First-principles data

cubic ZnO2 was studied in r2SCAN (remark: without LO-TO splitting), where its highest optical phonon frequency at Γ equals 882 cm-1.
orthorhombic NaDyTi2O6 in Pmc21 was studied in r2SCAN (remark: without LO-TO splitting), where its highest optical phonon frequency at Γ equals 820 cm-1.
Within r2SCAN, triclinic AlBr2O4(ClO2) in P1 (remark: without LO-TO splitting) is found to have a highest optical phonon frequency at Γ of 837 cm-1.
Within r2SCAN, Ba7B16O31 in C2 (remark: without LO-TO splitting) is found to have a highest optical phonon frequency at Γ of 1554 cm-1.
beta-SnSe in Cmcm was studied in r2SCAN+rVV10 (remark: without LO-TO splitting), where its highest optical phonon frequency at Γ equals 170 cm-1.
When MoSe2 (bilayer, P63/mmc) is measured, the highest zone-centre phonon is 354 cm⁻¹ (few layers, 2 layers, 4 K, near-resonant Raman). Within r2SCAN+rVV10, 2H-MoSe2 (remark: without LO-TO splitting) is found to have a highest optical phonon frequency at Γ of 356 cm-1.
tetragonal NaAuSe in I4/mmm was studied in r2SCAN+rVV10 (remark: without LO-TO splitting), where its highest optical phonon frequency at Γ equals 236 cm-1.
orthorhombic Be7SiN6 in Pmn21 was studied in PBEsol (remark: without LO-TO splitting), where its highest optical phonon frequency at Γ equals 1088 cm-1.
rhombohedral KBi2VO6 in R3 was studied in r2SCAN (remark: without LO-TO splitting), where its highest optical phonon frequency at Γ equals 754 cm-1.
Within r2SCAN, Li2Be2O3 in C2/m (remark: without LO-TO splitting) is found to have a highest optical phonon frequency at Γ of 960 cm-1.
Within r2SCAN, elpasolite Rb2NaErF6 (remark: without LO-TO splitting) is found to have a highest optical phonon frequency at Γ of 514 cm-1.
Within r2SCAN, orthorhombic K2PtAs2 in Cmcm (remark: without LO-TO splitting) is found to have a highest optical phonon frequency at Γ of 290 cm-1.